Computed values

## monoclinic Na2In2GeS6 [Cc, No. 9], +1.6% [001] uniaxial strain, lateral dimensions fixed
HSE06@PBE results
calculated smallest direct gap: 3.372 eV
experimental value: unstrained Na2In2GeS6 (Cc): band gap = 3.17 eV (powder, 298 K, UV-vis diffuse reflectance)